First-principles data

We ran HSE on tetragonal Pt<sub>3</sub>RhLa<sub>2</sub>Si<sub>4</sub> (space group P-4m2) and found that its elastic stiffness c44 is 91.61 GPa and its Poisson's ratio (Hill) is 0.296.
We ran MACE-MPA-0 (machine-learned potential) on In5As4Sb (space group I-4) and found that its elastic stiffness c44 is 27.56 GPa, its Poisson's ratio (Hill) is 0.327, its empirically estimated Vickers hardness is 2.809 GPa, its longitudinal wave velocity of the polycrystalline aggregate is 3.682 km/s, its polycrystalline shear wave velocity is 1.865 km/s and its Debye temperature derived from elastic moduli is 198.3 K.
When rhombohedral CoLa<sub>2</sub>Ba<sub>2</sub>Te<sub>2</sub>O<sub>12</sub> (space group R-3) is calculated with r²SCAN, the elastic stiffness c44 is 49.98 GPa, the largest single-site spin moment (m<sub>max</sub>) is 2.635 Bohr magnetons, the Poisson's ratio (Hill) is 0.295, the longitudinal wave velocity of the polycrystalline aggregate is 5.130 km/s, the polycrystalline shear wave velocity is 2.767 km/s and the Debye temperature derived from elastic moduli is 383.8 K. As measured, it has an ordered moment of 0.63 μB (for Co, 1.6 K, powder neutron diffraction).
We ran GGA-PBEsol on cubic RhRuZrMg (space group F-43m) and found that its elastic stiffness c44 is 73.64 GPa, its Poisson's ratio (Hill) is 0.306, its longitudinal wave velocity of the polycrystalline aggregate is 5.614 km/s, its polycrystalline shear wave velocity is 2.968 km/s and its Debye temperature derived from elastic moduli is 393.9 K.
We ran HSE on CaMg8Rh4 (space group I4/mmm) and found that its elastic stiffness c44 is 21.70 GPa and its Poisson's ratio (Hill) is 0.309.
When trigonal Y<sub>3</sub>Sb<sub>2</sub>Te (space group P-3m1) is calculated with PET-OMat-S (machine-learned potential), the elastic stiffness c44 is 47.28 GPa, the Poisson's ratio (Hill) is 0.275, the longitudinal wave velocity of the polycrystalline aggregate is 4.158 km/s, the polycrystalline shear wave velocity is 2.318 km/s and the Debye temperature derived from elastic moduli is 247.9 K.
We ran EAM (force field) on tetragonal TaTi<sub>8</sub> (space group I4/mmm) and found that its elastic stiffness c44 is 57.95 GPa, its Poisson's ratio (Hill) is 0.363, its longitudinal wave velocity of the polycrystalline aggregate is 4.951 km/s, its polycrystalline shear wave velocity is 2.298 km/s and its Debye temperature derived from elastic moduli is 294.8 K.
When K2NaNbSe4 (space group I-42m) is calculated with PET-MAD-S 1.6 (machine-learned potential), the elastic stiffness c44 is 2.21 GPa and the Poisson's ratio (Hill) is 0.352.